DFT results

crystal	symmetry	system	functional	remark	result	experiment
H3 Pb1 Zr1	Cmcm	-	PBE	-	N(E) within ~0.2 eV of E_F 0.203 states/eV per atom	-
F4 Mg1 Na1 Rb1	P4/mmm	-	PBEsol	-	mass density 2.938 g/cm3; mean NN distance 2.182 Å; lattice parameter a 4.144 Å; c 6.872 Å; average of the 4 shortest interatomic distances from the Na site 2.072 Å	-
Al1 As2 Ga2 P1	Imm2	-	PBEsol+D3	doubtful: it includes the strain energy of another functional's geometry	E_form -0.37 eV atom⁻¹	-
NaCl-type barium monosulfide	-	-	rSCAN	-	volume per atom 33.4 Å^3/atom	volume 32.58 Å³/atom (diffraction)
sinoite (disilicon dinitride oxide)	-	under biaxial strain of +1.2% in the (010) plane	mBJ	-	calculated band gap 6.56 eV	-
S1 Se1 Zr1	-	two-dimensional crystal	PBEsol	doubtful	ionisation energy 5.75 eV	-
cubic strontium titanium trioxide	-	under biaxial strain of +0.8% in the (110) plane	PET-OMAD-S (machine-learned potential)	without LO-TO splitting	maximum zone-center phonon frequency (no LO-TO splitting) 517 1/cm	unstrained SrTiO3 (cubic perovskite, Pm-3m): highest zone-centre phonon 544 cm⁻¹ (single crystal, 300 K, infrared ellipsometry)
Nb1 O6 Sc2 Sr1	R32	-	PBEsol	without LO-TO splitting	maximum zone-center phonon frequency (no LO-TO splitting) 733 1/cm	-
NiSi	Pmmn	+2.4% uniaxial strain along [010]	PET-OMat-S (machine-learned potential)	-	E(ε) − E(0) 1.609 meV atom⁻¹; σ (uniaxial, tension positive) 1.396 GPa	-
Mo1 Se1 Te1	C2/m	-	PET-MAD-S 1.6 (machine-learned potential)	doubtful: it includes the strain energy of another functional's geometry	E_form -0.51 eV atom⁻¹	-
Ba1 Br1 Cl1 O6	Cc	-	PBEsol	-	E_form -0.88 eV atom⁻¹	-
Cd1 Se1 Te3 Zn3	P3m1	-	PBEsol	without LO-TO splitting	maximum zone-center phonon frequency (no LO-TO splitting) 199 1/cm	-